formula; space group; system; lab value; theory; remark; result
BaSrIn2As2; Pm, monoclinic; -; -; MACE-MPA-0 (machine-learned potential); -; bulk modulus 35 GPa
CdHgZn2S4; P3m1, trigonal; +2% (0001) biaxial strain, out-of-plane dimension fixed; -; DFT (r2SCAN); -; "mean distance to the nearest neighbour 2.434 Å; shortest distance from Zn to its first shell of neighbours 2.343 Å; longest distance from Zn to its first shell of neighbours 2.439 Å"
titanium nitride (TiN); Fm-3m, cubic; with the lattice vectors of HfN; -; DFT-PBEsol; -; "density of states within about 0.2 eV of the Fermi level 0.561 states/eV per atom; mean Fermi velocity 5.684 10⁵ m/s"
C40 chromium disilicide; -; (0001) biaxial strain, ε = -2.25%; -; DFT-PBE; -; "energy relative to the unstrained cell 17.44 meV/atom; mean in-plane stress, positive in tension -10.58 GPa"
iron (Fe); I4/mmm, tetragonal; (110) biaxial strain, ε = -2.4%; unstrained Fe (γ, Fm-3m): ordered moment = 0.7 μB (for Fe, neutron diffraction); DFT (r2SCAN); -; "density of states within about 0.4 eV of the Fermi level 1.079 states/eV per atom; largest spin moment on one atom 2.474 μB"
L11 CoPt; -; -; CoPt (tetragonal, P4/mmm): saturation moment per atom = 1.18 μB; DFT (LDA); -; net magnetic moment 1.0 μB per atom
In4Se3S; P3m1; -1% uniaxial strain along [1-100]; -; r2SCAN+D4; -; theoretical smallest direct gap 0.875 eV
platinum disulfide (PtS2); P-3m1, trigonal; (0001) biaxial strain, ε = -1%; PtS2 (P-3m1): highest zone-centre phonon = 343 cm⁻¹ (film, Raman); PBE+D3(BJ); without LO-TO splitting; highest zone-center phonon frequency 336 cm⁻¹
PbSnS2; P4/mmm, tetragonal; with the lattice vectors of PbSnSe2; -; PET-OMat-S (machine-learned potential); -; bulk modulus 35 GPa
Mo3Ru3P2; Pm; at 4 GPa; -; PET-MAD-S 1.6 (machine-learned potential); -; volume 14 Å³ per atom
face-centered cubic platinum; -; -; volume = 15.08 Å³/atom (diffraction); DFT-PBEsol; -; volume 15 Å³ per atom
Ti2CrCN2; P-3m1, trigonal; (11-20) biaxial strain, ε = -2.25%; -; DFT-PBEsol; -; "density of states within about 0.2 eV of the Fermi level 0.305 states/eV per atom; spin polarisation near the Fermi level -17.74 %; largest spin moment on one atom 2.142 μB; energy relative to the unstrained cell 18.14 meV/atom; mean in-plane stress, positive in tension -14.51 GPa"
Ni2InSn; Pmm2, orthorhombic; -; -; DFT-PBE; -; largest spin moment on one atom 0.000 μB
Ga5AlN4P2; Cm, monoclinic; -; -; DFT-PBE; -; formation energy -0.4 eV per atom
Sn2Si4C3Ge3; P3m1, trigonal; -; -; rev-vdW-DF2; -; volume 17 Å³ per atom
Na5NiSO2; P4/mmm; +2% biaxial strain in the (100) plane, other dimensions held; -; DFT-PBEsol; -; net magnetic moment 0.1 μB per atom
VSnSe4; -; 2D sheet, with the lattice vectors of TaSnSe4; -; DFT-PBE; -; work function 5.5 eV
Ta2NbAsO10; Pm, monoclinic; external pressure of 10 GPa; -; DFT-PBE; -; volume 13 Å³ per atom
HfTi2O6; C222; -; -; SevenNet-l3i5 (machine-learned potential); -; lowest optical phonon at the zone centre (negative if imaginary) 17.78 cm⁻¹
LaCo3B4O12; C2, monoclinic; -; -; DFT (r2SCAN); -; largest spin moment on one atom 3.110 μB
hafnium silicate (HfSiO4); Pmn21, orthorhombic; -; HfSiO4 (I41/amd): volume = 10.73 Å³/atom (diffraction); MACE-MPA-0 (machine-learned potential); -; volume 10 Å³ per atom
LaLuAl2O6; Fm-3m, cubic; -; -; DFT (r2SCAN); -; hole mass (harmonic mean over directions) 0.796 m_e
high tridymite (silica); -; (10-10) biaxial strain, ε = +0.8%; "unstrained SiO2 (high tridymite, P63/mmc): density = 2.2 g/cm³ (given as specific gravity); unstrained SiO2 (β-tridymite, P63/mmc): a = 5.04, c = 8.24 Å (high-temperature phase)"; DFT (r2SCAN); -; "lattice constant c 8.610 Å; density 1.952 g/cm³; mean distance to the nearest neighbour 1.606 Å; shortest distance from O to its first shell of neighbours 1.604 Å; longest distance from O to its first shell of neighbours 1.610 Å; strain normal to the (10-10) plane -0.759 %"
potassium tetrafluoronickelate(II) (K2NiF4); I4/mmm, tetragonal; shear strain of +3.38% between the [100] and [001] directions; -; LDA+U; -; net magnetic moment 0.0 μB per atom
W3MoSe4Te3S; Pm; -; -; hybrid DFT (HSE06); -; theoretical band gap 1.1 eV
AgMgHBr2; Pmmm; -; -; GW (G₀W₀@PBE); -; theoretical band gap 3.6 eV
Li2MgMn3O8; R-3m, rhombohedral; uniaxial strain ∥ [0001]: -1.2%; -; PET-OMat-S (machine-learned potential); -; "energy relative to the unstrained cell 0.768 meV/atom; uniaxial stress, positive in tension -1.990 GPa"
TaVN2; Amm2, orthorhombic; +1.6% (001) biaxial strain, out-of-plane dimension fixed; -; DFT-PBE; doubtful; density of states within about 0.2 eV of the Fermi level 0.102 states/eV per atom
cadmium fluoride (CdF2); -; 2D sheet, in-plane strain: +3%, biaxial; -; DFT (r2SCAN); -; theoretical band gap 4.5 eV
MnGa4; Im-3m, cubic; -; ordered moment = 0.8 μB (for Mn, at 1.5 K, by neutron powder diffraction, on a polycrystal); DFT (r2SCAN); -; largest spin moment on one atom 1.906 μB
CSi11; P3m1, trigonal; -; -; SevenNet-l3i5 (machine-learned potential); -; "elastic constant C44 46.55 GPa; Poisson's ratio (Hill average) 0.287; Vickers hardness (empirical estimate) 7.027 GPa; longitudinal speed of sound in a polycrystal 8.128 km/s; transverse speed of sound in a polycrystal 4.440 km/s; elastic Debye temperature 554.3 K"
SnReS2Se2; P-6m2; -; -; DFT-PBE; doubtful: it includes the strain energy of another functional's geometry; formation energy 0.0 eV per atom